DFT results

| Formula | Symmetry | Case | expt. | Theory | Remark | Result |
|---|---|---|---|---|---|---|
| rock-salt strontia | Fm-3m | [001], [110] shear strain component = +3.6% | unstrained SrO (Fm-3m): highest zone-centre phonon 227 cm⁻¹ (infrared dielectric response) | N12 | without LO-TO splitting | highest Γ-point phonon frequency 201 cm-1 |
| CsRb2TaTe4 | I-42m | - | - | r²SCAN+D3(BJ) | - | ΔHf -0.96 eV/atom |